Computed values

formula  space group  case  lab value  functional  remark  result
MgZnSe2  P-4m2  -  -  PET-OMat-S (machine-learned potential)  -  energy of mixing from ZnSe and MgSe in the F-43m structure 12.14 meV/atom
MgTiO3  C2/m, #12  -  -  PBEsol  doubtful  electron effective mass 1.56 m_e
Ba2SrSnSe3S  Pm, #6  -  -  r²SCAN  -  mean electronic relative permittivity 6.156; long-wavelength refractive index (mean over directions) 2.481
YZrIr2Al  I-4m2, #119  +2.4% [001] uniaxial strain  -  PET-OMat-S (machine-learned potential)  -  lowest optical phonon at the zone centre (negative if imaginary) 88.64 cm⁻¹
Al4N3P  Cm, #8  -  -  HSE06  doubtful: it includes the strain energy of another functional's geometry  formation energy -1.09 eV/atom
4H-SnS2  P63mc  +1.8% shear strain between [0001] and [1-100]  unstrained SnS2 (P-3m1): smallest direct gap = 2.88 eV (optical measurement)  rVV10  -  calculated smallest direct gap 1.200 eV
ordered CdS0.4Se0.6  R3m, #160  -  -  PET-OMAD-S (machine-learned potential)  without LO-TO splitting  highest zone-center phonon 287 cm-1
Cs2MgH4  I4/mmm, #139  +0.8% [100] uniaxial strain  -  PBEsol  doubtful: the cell may not be fully relaxed; without LO-TO splitting  highest zone-center phonon 1037 cm-1